Calculated properties

PET-OMat-S (machine-learned potential) predicts that BaLa$_{3}$Sb$_{3}$S in P$\bar{6}$m2 (at 3 gigapascals) has a V/N of 37.3 Å³/atom.

DFT (PBEsol) predicts that Mg$_{2}$SnSiN$_{4}$ in I$\bar{4}$ (ε$_{biax}$ = +1% in the (001) plane) has a V/N of 12.3 Å³/atom.

EAM (force field) predicts that Ti$_{2}$CoCu in P4/mmm has a V/N of 14.4 Å³/atom.

PW91 predicts that alpha-LiIO$_{3}$ (ε$_{biax}$ = +1% in the (0001) plane) has a V/N of 13.6 Å³/atom. When unstrained LiIO3 (P63) is measured, the volume is 13.44 Å³/atom (diffraction).

optB88-vdW predicts that LaRu$_{2}$Cd$_{2}$B in P4/mmm (ε$_{biax}$ = +4.5% in the (001) plane) has a V/N of 19.9 Å³/atom.

CHGNet 0.3.0 (machine-learned potential) gives Ti$_{4}$CN$_{3}$ in R$\bar{3}$m (ε$_{biax}$ = +1.5% in the (0001) plane) a V/N of 9.9 Å³/atom.

PET-OMAD-S (machine-learned potential) predicts that Y$_{2}$ScAlO$_{6}$ in P4/mmm (at 10 gigapascals) has a V/N of 10.6 Å³/atom.

DFT (r2SCAN) gives CuO in P63mc a V/N of 11.1 Å³/atom. Experiment gives CuO (C2/c) a volume of 10.11 Å³/atom (diffraction).

MS2 predicts that Pb$_{5}$HgS$_{3}$Te$_{3}$ in P3m1 has a V/N of 37.2 Å³/atom.

GFN1-xTB (tight binding) predicts that Ge$_{2}$SiC in R3m (at 12 gigapascals) has a V/N of 15.1 Å³/atom.

DFT (PBE) predicts that CsCl-type CsI in Pm-3m has a V/N of 50.9 Å³/atom. Experimentally, CsI (Pm-3m) has a volume of 47.62 Å³/atom (diffraction).

DFT (r2SCAN) predicts that Cd$_{2}$HgSTe$_{2}$ in P3m1 has a V/N of 32.0 Å³/atom.

DFT (LDA) predicts that rutile SnO$_{2}$ (ε$_{biax}$ = -2% in the (110) plane) has a V/N of 11.3 Å³/atom. Measurements on unstrained SnO2 (P42/mnm) find a volume of 11.92 Å³/atom (diffraction).

PET-OMAD-S (machine-learned potential) gives TiSi in Cmmm (+3% biaxial strain in the (001) plane) a V/N of 14.6 Å³/atom.

SCAN predicts that ZnTe in F$\bar{4}$3m (ε$_{biax}$ = +1.5% in the (001) plane) has a V/N of 28.3 Å³/atom. Experimentally, unstrained ZnTe (F-43m) has a volume of 28.22 Å³/atom (diffraction).

CHGNet 0.3.0 (machine-learned potential) gives TeMoO$_{6}$ in P4/mmm (at 4.5 gigapascals) a V/N of 13.8 Å³/atom.

SevenNet-0 (machine-learned potential) gives Ga$_{2}$AlP$_{3}$ in Cc a V/N of 20.9 Å³/atom.

SCAN gives LiGaS$_{2}$ in R$\bar{3}$m a V/N of 16.4 Å³/atom. In experiments on LiGaS2 (Pna21), the volume is 20.01 Å³/atom (diffraction).

SevenNet-l3i5+D3(BJ) (machine-learned potential) predicts that Ga$_{6}$AlN$_{3}$As$_{4}$ in R3m (ε$_{biax}$ = +1% in the (0001) plane) has a V/N of 17.7 Å³/atom.

r2SCAN+rVV10 predicts that MoPtS$_{3}$Se in Pm has a V/N of 20.6 Å³/atom.

SevenNet-l3i5 (machine-learned potential) gives Fe$_{3}$SSe$_{2}$ in P$\bar{3}$m1 a V/N of 14.3 Å³/atom.

PET-OMat-S (machine-learned potential) gives EuZnSi in Immm (ε$_{biax}$ = +1.6% in the (100) plane) a V/N of 22.6 Å³/atom. When unstrained EuZnSi (P63/mmc) is measured, the volume is 23.02 Å³/atom (diffraction).

PET-OMAD-S (machine-learned potential) predicts that InGaAsSb in Pmm2 has a V/N of 28.4 Å³/atom.

RPBE predicts that CdZnSeTe in P3m1 has a V/N of 30.8 Å³/atom.